Calculations on BFeO$_4$Pb in Pnma with B3LYP yield a theoretical electronic band gap of 3.51 eV.

Calculations on Cr$_2$O$_8$Sr$_3$ in R$\bar{3}$m with PBE+U yield a theoretical electronic band gap of 0.54 eV.

With HISS, we obtain for LiSrAl3N4 in P-1 (on the r2SCAN structure) a theoretical electronic band gap of 4.75 eV. In experiments on it, the optical gap is 4.7 eV.

Calculations on AuI$_3$Rb in C2/m (structure relaxed with r2SCAN+rVV10) with G0W0 from PBE yield a theoretical electronic band gap of 0.94 eV. When it is measured, the band gap is 1.11 eV (distorted double perovskite, monoclinic, powder absorption spectroscopy).

With PBE0, we obtain for jalpaite Ag$_3$CuS$_2$ (with r2SCAN cell and atomic positions) a theoretical electronic band gap of 1.60 eV. In experiments on it, the band gap is 1.05 eV (room-temperature tetragonal, powder, 300 K, diffuse reflectance).

With GGA-PBE, we obtain for 1T-FeI$_2$ a theoretical electronic band gap of 0.00 eV.

Calculations on wurtzite OZn with r2SCAN0 yield a theoretical electronic band gap of 3.57 eV. Measurements on OZn (P63mc) find a band gap of 3.25 eV.

With DD-r2SCANH with spin-orbit coupling, we obtain for InPS$_4$ in I$\bar{4}$ (with r2SCAN cell and atomic positions) a theoretical electronic band gap of 4.12 eV. In experiments on InPS4 (I-4), the band gap is 3.44 eV.

With HSE06+D3, we obtain for KNb$_3$O$_8$ in Cmcm a theoretical electronic band gap of 4.24 eV. In experiments on it, the optical gap is 3.06 eV (solid-state synthesis, photocatalyst powder).

With DD-RSH-CAM with spin-orbit coupling, we obtain for ClMoNa$_3$O$_4$ in P4/nmm (with r2SCAN cell and atomic positions) a theoretical electronic band gap of 8.47 eV.

Calculations on MgS in F-43m (on the r2SCAN structure) with HSE06 hybrid DFT yield a theoretical electronic band gap of 4.52 eV.

Calculations on CoP$_3$ in Im$\bar{3}$ with r2SCAN0 yield a theoretical electronic band gap of 0.79 eV. When it is measured, the band gap is 0.43 eV (skutterudite, 298 K).

Calculations on O$_4$TbV in I4$_1$/amd with vdW-DF3-opt2 (remark: 4f levels left out) yield a theoretical electronic band gap of 2.89 eV.

With r2SCANh, we obtain for AgCs$_2$F$_4$ in Cmce (with r2SCAN cell and atomic positions) a theoretical electronic band gap of 1.89 eV. As measured, AgCs2F4 (phase not stated) has an optical gap of 2.2 eV (charge-transfer absorption, optical absorption).

With r2SCAN0, we obtain for half-Heusler LiPZn a theoretical electronic band gap of 2.71 eV. Experiment gives it a band gap of 2.04 eV (direct).

With r2SCAN+U, we obtain for wüstite (FeO) a theoretical electronic band gap of 1.77 eV.

With vdW-DF-cx, we obtain for K$_2$S$_5$Sn$_2$ in C2/c a theoretical electronic band gap of 1.47 eV. As measured, it has a band gap of 2.36 eV (monoclinic).

With r2SCAN0, we obtain for zinc-blende BeS in F-43m a theoretical electronic band gap of 5.04 eV. As measured, BeS (F-43m) has a band gap of 5.5 eV.

With GGA-PBEsol, we obtain for tarapacaite (CrK$_2$O$_4$) a theoretical electronic band gap of 3.01 eV.

With vdW-DF3-opt2, we obtain for bertrandite Be$_4$H$_2$O$_9$Si$_2$ a theoretical electronic band gap of 5.86 eV.

Calculations on Br$_5$Pb$_2$Rb in I4/mcm with r2SCAN0 yield a theoretical electronic band gap of 4.80 eV. Measurements on it find an optical gap of 3.47 eV (polarized optical absorption edge).

Calculations on Ag$_8$Se$_6$Sn in Pmn2$_1$ with HSEsol (remark: it relaxed far from the starting structure) yield a theoretical electronic band gap of 0.72 eV. Experimentally, it has an optical gap of 0.83 eV (β', 295 K, absorption edge).

With rev-vdW-DF2, we obtain for paraelectric CsH$_2$O$_4$P a theoretical electronic band gap of 5.20 eV.

With vdW-DF2, we obtain for Ba$_2$InSe$_5$Sm in Cmc2$_1$ (remark: 4f levels left out) a theoretical electronic band gap of 0.81 eV.

Calculations on BaHgSe$_2$ in Pmc2$_1$ with r2SCAN-L yield a theoretical electronic band gap of 1.04 eV. Experimentally, it has a band gap of 1.56 eV (optical diffuse reflectance spectroscopy).

With r2SCAN+rVV10, we obtain for α-Bi$_2$Mo$_3$O$_{12}$ a theoretical electronic band gap of 2.75 eV. Measurements on it find a band gap of 2.88 eV.

With HSE06 hybrid DFT, we obtain for rhombohedral Sb$_2$Te$_3$ in R$\bar{3}$m a theoretical electronic band gap of 0.76 eV. Measurements on it find a band gap of 0.3 eV (rhombohedral).

Calculations on AsS$_4$Tl$_3$ in Pnma (structure relaxed with r2SCAN+rVV10) with CAM-B3LYP yield a theoretical electronic band gap of 4.80 eV. In the lab, AsS4Tl3 (Pnma) shows a band gap of 1.8 eV.

Calculations on malayaite (CaO$_5$SiSn) with MS2 yield a theoretical electronic band gap of 3.82 eV.

Calculations on CuLaOTe in P4/nmm with HSEsol yield a theoretical electronic band gap of 2.14 eV. Measurements on it find a band gap of 2.4 eV (powder, optical measurement).

With HSE06 hybrid DFT, we obtain for In$_2$S$_5$Zn$_2$ in R3m a theoretical electronic band gap of 0.80 eV. Experimentally, it has a band gap of 2.62 eV (IIIa, 300 K, direct, E perpendicular to c, reflection).

Calculations on 2-MnP$_4$ in P$\bar{1}$ (with r2SCAN cell and atomic positions) with B3LYP yield a theoretical electronic band gap of 1.93 eV. As measured, MnP4 (monoclinic 8-layer (8L), C2/c) has a band gap of 0.28 eV (single crystal, thermal gap, twice the resistivity activation energy, resistivity vs temperature).